DFT results

Formula & Symmetry & System & Method & Remark & Highest phonon wavenumber at q = 0 (without LO–TO splitting) [cm-1] & expt. \\
\hline
RuNiSi$_{2}$ & Pmc2$_{1}$ & - & PET-OMat-S (machine-learned potential) & without LO-TO splitting & 432 & - \\
2H-CuInO$_{2}$ & P6$_{3}$/mmc & +1.6% biaxial strain in the (11-20) plane, other dimensions held & PET-MAD-S 1.6+D3(BJ) (machine-learned potential) & without LO-TO splitting & 680 & unstrained CuInO2 (3-layer polytype, R-3m): highest zone-centre phonon 678 cm⁻¹ (powder, Raman) \\
Pt2Pd2GeSi3 & Pm & - & PET-OMAD-S (machine-learned potential) & without LO-TO splitting & 386 & - \\
ordered Hf$_{0.25}$Zr$_{0.75}$S$_{2}$ & P4/mmm & - & MACE-MPA-0 (machine-learned potential) & without LO-TO splitting & 291 & - \\
MoS$_{2}$ & - & sheet, -1.6% uniaxial strain in its plane, at right angles to a shortest lattice vector & PET-OMAD-S (machine-learned potential) & without LO-TO splitting & 465 & - \\
InGaPAs & Pmm2 & -1% biaxial strain in the (100) plane & DFT (PBE) & without LO-TO splitting & 311 & - \\
Cs$_{2}$SnI$_{6}$ & Fm$\bar{3}$m & +2% uniaxial strain along [001] & r2SCAN meta-GGA & without LO-TO splitting & 159 & - \\
perovskite-type RbNbO$_{3}$ & Amm2 & +2.4% uniaxial strain along [001] & DFT (PBEsol) & without LO-TO splitting & 631 & - \\
Ba$_{2}$OsAlO$_{6}$ & Fm$\bar{3}$m & - & MACE-MPA-0 (machine-learned potential) & not the ground state; without LO-TO splitting & 692 & - \\
CaCuP & P63/mmc & +3% uniaxial strain along [0001] & DFT (PBEsol) & without LO-TO splitting & 313 & - \\
ordered CdS$_{0.5}$Se$_{0.5}$ & P$\bar{4}$m2 & +4.5% biaxial strain in the (001) plane & DFT (PBEsol) & without LO-TO splitting & 248 & - \\
ordered Hf$_{0.5}$Ti$_{0.5}$NF & P$\bar{4}$m2 & - & DFT (PBEsol) & without LO-TO splitting & 654 & - \\
TaNbS8 & P422 & - & DFT (PBEsol) & without LO-TO splitting & 379 & - \\
ordered Sr$_{0.5}$Ba$_{0.5}$RuO$_{3}$ & Fm$\bar{3}$m & - & PET-OMat-S (machine-learned potential) & without LO-TO splitting & 618 & - \\
rock-salt VO & Fm-3m & - & r2SCAN meta-GGA & without LO-TO splitting & 312 & - \\
LaLuAl$_{2}$O$_{6}$ & Imm2 & - & MACE-MPA-0 (machine-learned potential) & without LO-TO splitting & 730 & - \\